bismuth iron oxide in P4mm | PW91 (remark: doubtful: it includes the strain energy of another functional's geometry) | enthalpy of formation -1.23 eV/atom
MgB in P6_3/mmc | PET-OMAD-S (machine-learned potential) | enthalpy of formation 0.23 eV/atom
B4P3N in P-43m | r²SCAN | enthalpy of formation -0.34 eV/atom
SnPd in R-3m | PET-OMat-S (machine-learned potential) | enthalpy of formation -0.36 eV/atom
CrKP2S7 in C2 | GGA-PBE | enthalpy of formation -0.57 eV/atom
Al10WNb in P312 | GGA-PBE | enthalpy of formation -0.19 eV/atom
Ga4In5Mn4La11 in Cmmm | GGA-PBE | enthalpy of formation -0.30 eV/atom
CrCdO2 in Cmmm | GGA-PBE | enthalpy of formation -1.09 eV/atom
TiAl2BaO6 in R32 | r²SCAN | enthalpy of formation -2.98 eV/atom
SnSi4Ge5 in Imm2 | LDA (remark: doubtful: it includes the strain energy of another functional's geometry) | enthalpy of formation 0.04 eV/atom
GeSi5N8 in Pm | LDA | enthalpy of formation -1.28 eV/atom
SrTiO3 in P4/mbm | SevenNet-l3i5 (machine-learned potential) | enthalpy of formation -3.14 eV/atom; vs experimental value: SrTiO3 (Pm-3m): formation enthalpy = -1671 kJ/mol, or -3.463 eV/atom (298 K, Kubaschewski's thermochemical tables)
InBNSb in R3m | SevenNet-0 (machine-learned potential) (remark: doubtful: it relaxed to a cell whose proportions differ from the given one's by over 8%) | enthalpy of formation 0.04 eV/atom
Al2Ru3Nb in P-3m1 | GGA-PBE | enthalpy of formation -0.65 eV/atom
FeNiBi2O8 in Imm2 | PBE+U | enthalpy of formation -1.26 eV/atom
Ni2PdPtSi4 in Pm | GGA-PBEsol | enthalpy of formation -0.61 eV/atom
TaZr2C3 in P-3m1 | MACE-MPA-0 (machine-learned potential) | enthalpy of formation -0.84 eV/atom
ZnSn2CdO4 in P4mm | SevenNet-0 (machine-learned potential) (remark: doubtful: it includes the strain energy of another functional's geometry) | enthalpy of formation -1.11 eV/atom
Mg2AgOH3 in P4/mmm | GGA-PBEsol | enthalpy of formation -0.55 eV/atom
MnPTe3 in C2/m | SCAN (remark: doubtful: it includes the strain energy of another functional's geometry) | enthalpy of formation -0.08 eV/atom
BiWI in P-6m2 | MACE-MPA-0 (machine-learned potential) (remark: doubtful: it includes the strain energy of another functional's geometry) | enthalpy of formation 0.58 eV/atom
AlPt2Co in R3m | GGA-PBEsol | enthalpy of formation -0.30 eV/atom
Pt5SSe6Te3 in P3m1 | rev-vdW-DF2 | enthalpy of formation -0.35 eV/atom
ZnGeS2 in R-3m | WC | enthalpy of formation -0.56 eV/atom
TaHfSi2 in Immm | GGA-PBE (remark: doubtful: it includes the strain energy of another functional's geometry) | enthalpy of formation -0.33 eV/atom
SrIn4 in I4/mmm | GGA-PBEsol | enthalpy of formation -0.30 eV/atom
Ga7Fe4V4 in I4/mmm | GGA-PBE | enthalpy of formation -0.09 eV/atom
MoWO6 in P4/mmm | LAK (remark: doubtful: it includes the strain energy of another functional's geometry) | enthalpy of formation -2.21 eV/atom
NiPtW2 in Pmmm | GGA-PBEsol | enthalpy of formation -0.08 eV/atom
AlIn3N3As in Pmmm | LDA | enthalpy of formation -0.10 eV/atom
Al3Ge2 in P4/mbm | GGA-PBE | enthalpy of formation 0.16 eV/atom
3C-carborundum | revPBE (remark: doubtful: it includes the strain energy of another functional's geometry) | enthalpy of formation -0.27 eV/atom; vs experimental value: formation enthalpy = -65.3 kJ/mol (cubic, beta, 298.15 K)